## ordered CuGa0.5Al0.5Se2 in I-4, #82, neutral Vac_Cu center (site 2 of 2), 40-atom cell, from the pure elements
LDA results
remark: doubtful: it includes the strain energy of another functional's geometry
formation enthalpy: 0.5 eV

## In3GaSe4, sheet
PBEsol results
average nearest-neighbor distance: 2.568 angstrom
separation of the outermost nuclei along the surface normal: 5.328 angstrom
unit-cell parameter a: 3.928 angstrom
cell length b: 6.814 angstrom
average distance from In to its 4 nearest neighbors: 2.653 angstrom
average distance from Ga to its 4 nearest neighbors: 2.523 angstrom

## In6 P1 Sb5 in P-3m1, #164
PET-OMAD-S (machine-learned potential) results
bulk modulus B: 55 GPa

## Ge1 Mg1 O3 in C2/m, #12
revPBE results
theoretical energy gap: 2.9 eV
experimental value: Ge1 Mg1 O3 (Pbca): optical gap 5.68 eV (polycrystal, 295 K, diffuse reflectance)